Simulation summary

Q: What does PBEsol give for substitutional S on the N site (S$_\text{N}$) in VN (#194) (S doping level: 25%)?
A: The average DOS within approximately ±0.4 eV of the Fermi level is 0.601 states/eV per atom.

Task: estimate the RPBE result for the (100) surface plane of ZrCuSi$_2$ (#129) (film 3.7 angstroms in thickness).
Answer: average DOS within approximately ±0.2 eV of the Fermi level 0.656 states/eV per atom

Q: What does r2SCAN give for a neutral Sc-on-Nb antisite (Sc$_\text{Nb}$) in ScNbC$_2$ (#166) (supercell of 28 atoms)?
A: The average DOS within approximately ±0.4 eV of the Fermi level is 0.220 states/eV per atom.

Task: estimate the PBEsol result for the (001) surface of TaNSe (P21/c) (5.6 Å film).
Answer: conduction band minimum below the vacuum level 5.34 eV

Task: estimate the rVV10 result for a two-dimensional crystal of TiVP$_2$Te$_6$ (#5) (thickness 1 layer).
Answer: energy of cleavage 0.40 J/m²

Q: What does PBEsol give for a neutral Ga vacancy (V$_\text{Ga}$) (site 2 of 3) in ordered In$_{0.5}$Ga$_{1.5}$O$_3$ (#146) (relative to the pure elements, supercell of 40 atoms) (remark: doubtful)?
A: The energy of formation is 9.07 eV.

Task: estimate the PBEsol result for BiSbSTe$_2$ (#8).
Answer: ΔH$_f$ -0.21 eV atom⁻¹

Q: What does PET-OMat-S+D3(BJ) (machine-learned potential) give for ordered In$_{0.75}$Ga$_{0.25}$Se$_{0.5}$S$_{0.5}$ (#156)?
A: The average volume per atom is 26.6 Å^3/atom.

Task: estimate the PBE result for the (001) surface of FeB-type TiSi (Pnma) (5.0 Å film).
Answer: mean distance to the closest neighbouring atom 2.472 Å, geometric slab thickness excluding atomic radii 4.353 Å and closest atom–atom distance 2.386 Å

Q: What does PBE give for the (11-20) surface plane of PbSnSTe (#160) (film 6.6 angstroms in thickness)?
A: The mean distance to the closest neighbouring atom is 2.742 Å, the geometric slab thickness excluding atomic radii is 4.610 Å and the closest atom–atom distance is 2.553 Å.

Task: estimate the PBE result for Al$_3$As$_2$Sb (#8).
Answer: cell length a 7.217 Å, b-axis length 12.51 Å and c-axis length 4.172 Å

Task: estimate the PET-OMat-S+D3(BJ) (machine-learned potential) result for In3Se2S (Cm).
Answer: B$_0$ 28 GPa

Task: estimate the SCAN result for substitutional As on the Ge site (As$_\text{Ge}$) in Co$_2$Ge (#62) (As doping level: 25%).
Answer: average DOS within approximately ±0.4 eV of the Fermi level 0.571 states/eV per atom, spin polarisation in the vicinity of the Fermi level -25.86 %, total spin magnetic moment of the cell 6.096 μB and maximum atom-resolved spin moment 1.189 μB

Task: estimate the HSEsol result for Nd$_2$CuO$_4$ (#139).
Answer: maximum atom-resolved spin moment 2.786 μB
When Nd2CuO4 (I4/mmm) is measured, the ordered moment is 1.3 μB (for Nd, roughly, at 0.4 K, by neutron scattering, on a single crystal).

Task: estimate the r2SCAN result for ordered Sc$_{0.75}$Al$_{0.125}$In$_{0.125}$N (#25).
Answer: mean bond length at the Al site for 6-fold coordination 2.160 Å

Task: estimate the PBE result for the (100) surface plane of TiTaN (#65) (film 7.0 angstroms in thickness).
Answer: E$_{surf}$ 2.26 J/m²